DFT results

Experimentally, bulk In2S3 (β, I41/amd) has a band gap of 2.0 eV (direct). the ε-In2S3 (0001) surface (film thickness 11.6 Å) was studied in WC, where its calculated band gap equals 0.85 eV. Within HSE06, the (010) surface of SnGeSi4 (space group Imm2) (6.1 Å film, hydrogen-capped) is found to have a calculated band gap of 1.80 eV. Experimentally, NaF (Fm-3m) has a band gap of 11.9 eV. B1 NaF was studied in GW (G0W0@PBEsol), where its calculated band gap equals 10.76 eV. Experiment gives Ga0.8In0.2As (alloy, F-43m) a band gap of 1.13 eV (film, 300 K, direct; epitaxial single crystal on (100) GaAs, n = 1e17-1e18 cm-3, electroreflectance). the Ga4InAs5 (100) surface (space group No. 44) (film thickness 8.3 Å) was studied in HSEsol, where its calculated band gap equals 1.67 eV. Experimentally, bulk ZnTe (cubic, F-43m) has a band gap of 2.25 eV (300 K). Within HSE06, the ZnTe (110) surface (film thickness 8.7 Å) is found to have a calculated band gap of 2.60 eV. Measurements on Mg0.5Zn0.5O (alloy) find a band gap of 4.5 eV (film). The (11-20) surface of MgZnO2 (space group P3m1) (6.5 Å film) was studied in HSE06@PBE, where its calculated band gap equals 4.00 eV. When Si0.5Ge0.5 (alloy, amorphous) is measured, the optical gap is 1.45 eV (film, hydrogenated a-Si,Ge:H, about 50 at.% Ge, glow discharge, Tauc plot). Within r2SCAN, the wurtzite SiGe (10-10) surface (space group No. 186) (hydrogen-terminated film, 6.8 Å thick) is found to have a calculated band gap of 1.28 eV. Sn2ZnO3 (space group P21/m) was studied in HSE03, where its calculated band gap equals 1.41 eV. Within revTPSS, the AlInPSb (11-20) surface (space group No. 160) (film thickness 8.5 Å) is found to have a calculated band gap of 1.15 eV. In the lab, bulk SrTe (Fm-3m) shows a smallest direct gap of 3.6 eV (optical spectroscopy). the rock-salt SrTe (110) surface (space group No. 225) (film thickness 18.7 Å) was studied in PBE, where its calculated band gap equals 1.44 eV. A sheet of Pt3SeS5 (space group No. 146) (2 monolayers) was studied in HSE06, where its calculated band gap equals 1.33 eV. Within PBE, the FeSr2O4 (001) surface (space group No. 139) (film thickness 12.4 Å) is found to have a calculated band gap of 0.00 eV. In experiments on bulk PbI2 (4-layer polytype, P63mc), the band gap is 2.54 eV (1.5 K). Within PBEsol+D3(BJ), a sheet of PbI2 (space group No. 186) (2 monolayers) is found to have a calculated band gap of 2.34 eV. Within r2SCAN, Al3Ga3As3SbP2 (space group No. 157) is found to have a calculated band gap of 1.48 eV. Within HSE06, a sheet of ZrSSe is found to have a calculated band gap of 1.34 eV. the Ga3InAsPSb2 (010) surface (space group No. 8) (film thickness 8.4 Å) was studied in LDA, where its calculated band gap equals 0.90 eV. Experiment gives bulk In2O3 (bixbyite) a band gap of 2.7 eV (approximate, at zone centre, ARPES). Within PBE, the In2O3 (100) surface (space group No. 12) (film thickness 6.4 Å) is found to have a calculated band gap of 1.06 eV. Experiment gives bulk PbS0.5Se0.5 (alloy, Fm-3m) a band gap of 0.33 eV (300 K). Within PBEsol, the Pb2SSe (11-20) surface (space group No. 166) (film thickness 4.3 Å) is found to have a calculated band gap of 1.63 eV. A sheet of VSn2PtS8 (space group P2) (1 layer) was studied in PBE+D3(BJ), where its calculated band gap equals 0.00 eV. Experiment gives bulk ZnS (zinc blende, F-43m) a band gap of 3.7 eV. Within HSE06+D3(BJ), the 9R-ZnS (11-20) surface (space group No. 160) (film thickness 3.7 Å) is found to have a calculated band gap of 4.28 eV. As measured, bulk AlN (P63mc) has a band gap of 6.1 eV (direct). the AlN (10-10) surface (film thickness 5.4 Å) was studied in PBE+D4, where its calculated band gap equals 2.62 eV. AlScO3 (space group No. 161) was studied in PBE, where its calculated band gap equals 4.67 eV. NbTaP2 (space group No. 187) was studied in LAK, where its calculated band gap equals 0.00 eV. AlBN2 (space group No. 8) was studied in GLLB-SC, where its calculated band gap equals 6.83 eV.